Simulation summary

Task: estimate the DFT (PBEsol) result for MnSnTa2O8 [C2/m] (spins alternating (010) planes).
Answer: D_calc 6.398 g/cm3 and average nearest-neighbor distance ⟨dNN⟩ 1.879 angstrom
As measured, MnSnTa2O8 (wodginite, C2/c) has a density of 7.69 g/cm³ (single crystal, natural mineral).

Q: What does r2SCAN meta-GGA give for HfSiO4 [P2] (-2.25% uniaxial strain along [010])?
A: The computed energy band gap is 5.2 eV.
In the lab, unstrained HfSiO4 (amorphous) shows a band gap of 6.0 eV.

Task: estimate the DFT (PBE) result for Be5ZnO6 [Cm] ((001) plane strained biaxially by +1%).
Answer: maximum first-shell Be–neighbour separation r_max 1.750 angstrom and (001) out-of-plane strain -0.510 %

Task: estimate the DFT (PBEsol) result for Sr2SeSO2 [Cc] ((001) plane strained biaxially by +1%).
Answer: volume per atom 21 Å³/atom

Task: estimate the r2SCAN+rVV10 result for silicon carbide [P-6m2] (uniaxial strain ∥ [1-100]: -1%) (remark: doubtful).
Answer: direction-averaged hole mass mh (harmonic mean) 0.758 m0
Measurements on unstrained SiC (phase not stated) find a hole mass of 1 m_e.

Task: estimate the DFT (PBE) result for L12 Ni3Fe [Pm-3m] (+1% uniaxial strain along [001]).
Answer: N(E) within ~0.2 eV of EF 0.711 states/eV per atom, spin polarization near EF -57.96 % and largest atomic spin magnetic moment 2.842 μ_B
Experimentally, unstrained Ni3Fe (Pm-3m) has an ordered moment of 2.97 μB (for Fe, neutron diffraction).

Task: estimate the PET-OMAD-S (machine-learned potential) result for HfTi2NbSi4 [Pmmm] (remark: without LO-TO splitting).
Answer: top zone-centre optical mode 379 1/cm

Task: estimate the DFT (PBE) result for LaYAl2O6 [R32] (+0.5% uniaxial strain along [0001]).
Answer: E(ε) − E(0) 0.255 meV/atom and uniaxial stress σ (positive in tension) 1.609 GPa